Simulation summary

Task: estimate the DFT (PBE) result for a Zn-for-As substitution in filled skutterudite LaOs$_4$As$_{12}$ (1/24 substitution).
Answer: near-Fermi-level density of states (DOS, window half-width ≈ 0.4 eV) 0.314 states/eV per atom

Q: What does PBEsol+D3(BJ)-ATM give for zinc-blende gallium nitride (F$\bar{4}$3m)?
A: The average ε$_∞$ is 5.923.
When GaN (F-43m) is measured, the electronic permittivity is 5.35 (zinc blende, single crystal, 300 K).

Task: estimate the DFT (PBEsol) result for the (11-20) surface of Al2CO (P-6m2) (5.2 Å film).
Answer: IP 4.90 eV

Task: estimate the HSE06 hybrid DFT result for a free-standing 2D crystal of hexagonal tungsten disulfide (P6$_3$/mmc) (2-layer-thick film).
Answer: electron affinity χ 3.75 eV
Experimentally, WS2 (R3m) has an electron affinity of 3.62 eV (film, 1 layer, inverse photoemission with UPS).

Task: estimate the HSE06 hybrid DFT result for the (110) facet of zinc-blende ZnSe (F$\bar{4}$3m) (8.0-Å-thick slab).
Answer: electron affinity χ 3.29 eV
In the lab, it shows an electron affinity of 4.12 eV ((110) face, photoemission ionisation energy minus band gap).

Task: estimate the DFT (PBEsol) result for a (110) film of Li (about 10 Å thick, with Pb for the outermost Li).
Answer: near-Fermi-level density of states (DOS, window half-width ≈ 0.2 eV) 0.471 states/eV per atom

Task: estimate the HSE06 hybrid DFT result for C substituting for N (site 5 of 8) in GaAlN2 (P3m1) (12.5% C).
Answer: computed width of the largest electronic gap close to E$_F$ 1.311 eV and computed occupied-unoccupied gap 0.000 eV

Task: estimate the MACE-MPA-0 (machine-learned potential) result for rhombohedral Co$_3$PdSi$_4$ (R3).
Answer: atomic volume 11.5 Å^3/atom